| Crystal | Symmetry | Theory | Remark | Result | experiment |
|---|---|---|---|---|---|
| SnCs5P3 | P21/c, #14 | DFT-HSE06 | - | calculated Eg^dir 1.65 eV; bandgap calculated with spin–orbit coupling (SOC) 1.56 eV | - |
| AgKSe | Cmcm, #63 | DFT-HSE06 | - | calculated Eg^dir 3.11 eV | - |
| Ga2PbO5 | C2/c, #15 | DFT-HSE06 | - | calculated Eg^dir 2.60 eV; density ρ 7.82 g/cm3 | - |
| Ta2Bi4SrO11Te | Pmc21, #26 | r2SCANh | - | calculated Eg^dir 2.14 eV; density ρ 8.96 g/cm3; energy above the convex hull of competing phases 5 meV/atom | - |
| α-bismuth orthoniobate | - | r2SCANh | - | calculated Eg^dir 4.37 eV; bandgap calculated with spin–orbit coupling (SOC) 4.07 eV; density ρ 7.29 g/cm3; energy above the convex hull of competing phases -43 meV/atom | optical gap = 3.08 eV (at an unstated temperature, by diffuse reflectance, on a polycrystal); BiNbO4 (P-1): band gap = 3.36 eV (powder, diffuse reflectance); BiNbO4 (phase not stated): density = 7.297 g/cm³ (from XRD lattice parameters) |
| CdDyCsTe3 | Cmcm, #63 | DFT-HSE06 | 4f levels left out | calculated Eg^dir 2.26 eV; bandgap calculated with spin–orbit coupling (SOC) 1.94 eV | - |
| CsAlC2N4 | I-42d, #122 | DFT-HSE06 | - | calculated Eg^dir 4.77 eV | - |
| Pd5Ga2O8 | C2/m | DFT-r2SCAN | - | calculated Eg^dir 0.06 eV | - |
| Nb3Ti6AgO20 | C2, #5 | DFT-HSE06 | - | calculated Eg^dir 2.53 eV; bandgap calculated with spin–orbit coupling (SOC) 2.48 eV; density ρ 4.53 g/cm3; energy above the convex hull of competing phases 50 meV/atom | - |
| La3ZnTiS7 | P63 | DFT-HSE06 | - | calculated Eg^dir 1.78 eV; bandgap calculated with spin–orbit coupling (SOC) 1.78 eV | - |
| Y4BaSi3O13 | P63, #173 | DFT-HSE06 | - | calculated Eg^dir 6.24 eV | - |
| SrLu3GaSiO9 | P21/c | DFT-HSE06 | - | calculated Eg^dir 5.58 eV | - |
| In4S3 | Cmc21, #36 | r2SCANh | - | calculated Eg^dir 1.16 eV; density ρ 5.03 g/cm3; energy above the convex hull of competing phases 16 meV/atom | - |
| InAlF4 | Pnma | DFT-HSE06 | - | calculated Eg^dir 3.46 eV | - |
| GeRe2O6 | Pbcn, #60 | DFT-HSE06 | - | calculated Eg^dir 1.85 eV | - |
| Be5LiNOF12 | Cm, #8 | HSE06+D3 | - | calculated Eg^dir 4.69 eV; density ρ 1.56 g/cm3; energy above the convex hull of competing phases 37 meV/atom | - |
| Al3BO6 | Pnma, #62 | DFT-HSE06 | - | calculated Eg^dir 7.78 eV; density ρ 3.79 g/cm3; energy above the convex hull of competing phases 28 meV/atom | - |
| LaZnAlP2O | R3m | DFT-HSE06 | - | calculated Eg^dir 2.68 eV; density ρ 4.42 g/cm3; energy above the convex hull of competing phases 44 meV/atom | - |
| CoZrAs | F-43m, #216 | DFT-HSE06 | - | calculated Eg^dir 2.64 eV | - |
| CrTl2LiF6 | P-3m1, #164 | DFT-HSE06 | - | calculated Eg^dir 4.92 eV | - |
| Bi4CuGeIr7Te3Se8 | R3 | DFT-r2SCAN | - | calculated Eg^dir 0.86 eV | - |
| tungsten sulfide selenide | P-6m2, #187 | DFT-HSE06 | - | calculated Eg^dir 1.23 eV | WSeS (alloy, P63/mmc): optical gap = 1.77 eV (1 layer, micro-photoluminescence peak) |
| InScAg2Te4 | I-42m, #121 | DFT-HSE06 | - | calculated Eg^dir 1.59 eV | - |
| Be4TeO7 | F-43m | DFT-r2SCAN | - | calculated Eg^dir 2.39 eV | - |